DFT results

CsHgTeF (space group Cmc21), gap: own, wavelength: 589, thickness: 500 by r2SCAN with independent particles and r2SCAN+rVV10's gap, where absorption reaches 1 per μm → photon energy at which the absorption coefficient reaches 1 μm⁻¹ 0.80 eV
KLiTe (potassium lithium telluride) (space group P4/nmm, tetragonal) by r2SCAN+rVV10 → fraction of the positive contribution to thermal expansion canceled by modes with negative Grüneisen parameters at 300 K (r2SCAN) 0.0 %
MgTiN₂ (magnesium titanium nitride) (space group R-3m, rhombohedral) by r²SCAN → modulus of elasticity in shear 170.1 GPa, elastic modulus (E) 405 GPa
B3 K1 Na2 O6 (space group C2, monoclinic), element: Na by a learned potential, harmonic, on a structure that the potential relaxed and DFT didn't → lowest zone-center optical phonon frequency (MLIP, imaginary shown as negative) -53 cm-1, maximum phonon frequency at Γ from a machine-learned interatomic potential (no NAC) 1589 cm-1, minimum phonon frequency over cell-doubling q-points with a machine-learned interatomic potential (negative values denote imaginary frequencies) 12 cm-1, wavenumber of the largest imaginary mode from a machine-learned force field (written as negative, 0 if absent) -53 cm-1, maximum phonon frequency (machine-learning potential) 1589 cm-1
K₂LiCuTe₂ (potassium lithium copper telluride) (space group P-4m2, tetragonal) by HSE → theoretical Eg 2.23 eV
O8 Pb2 Si3 (space group I-43m, cubic) by a learned potential, harmonic, on a structure that the potential relaxed and DFT didn't → lowest zone-center optical phonon frequency (MLIP, imaginary shown as negative) 48 cm-1, maximum phonon frequency at Γ from a machine-learned interatomic potential (no NAC) 1209 cm-1, minimum phonon frequency over cell-doubling q-points with a machine-learned interatomic potential (negative values denote imaginary frequencies) 36 cm-1, wavenumber of the largest imaginary mode from a machine-learned force field (written as negative, 0 if absent) 0 cm-1, maximum phonon frequency (machine-learning potential) 1217 cm-1, ⟨ωph⟩ (ML potential) 456 cm-1
Ge1 Mg1 Na2 O4 (space group Pmn2₁, orthorhombic) by r²SCAN → total magnetic moment per atom 0.00 μB per atom
Cs2 F6 Po1 (space group P-3m1, trigonal) by r²SCAN → theoretical Eg 5.11 eV
Ba5 Ge2 Hf5 S19 (space group P2₁, monoclinic) by HSE → theoretical Eg (direct) 2.11 eV
Ge1 S1 Th1 (space group P4/nmm, tetragonal) by r²SCAN → cell volume per atom 22.6 Å³ per atom [experiment: Ge1 S1 Th1 (I4/mmm): volume = 22.18 Å³/atom (diffraction)]
CaGa₂S₄ (calcium gallium sulfide) (space group Cccm, orthorhombic) by r²SCAN → total magnetic moment per atom 0.00 μB per atom
CuAlS₂ (copper aluminum sulfide) (space group P-3m1, trigonal) by r2SCAN+rVV10 → total magnetic moment per atom 0.00 μB per atom
H2 Hf2 N1 (space group P-3m1, trigonal) by r2SCAN+rVV10, from the optical spectrum → plasma frequency of the Drude term 6.74 eV
Sr2OF2 (space group P3m1) by r²SCAN (remark: without LO-TO splitting) → highest Γ-point phonon frequency 333 cm-1
beta-SrCN₂ by r2SCAN, averaged at 300 K → direction-averaged hole mass 1.16 m_e
B1 Hg1 O2 (space group C2, monoclinic) by HSE → theoretical Eg 3.98 eV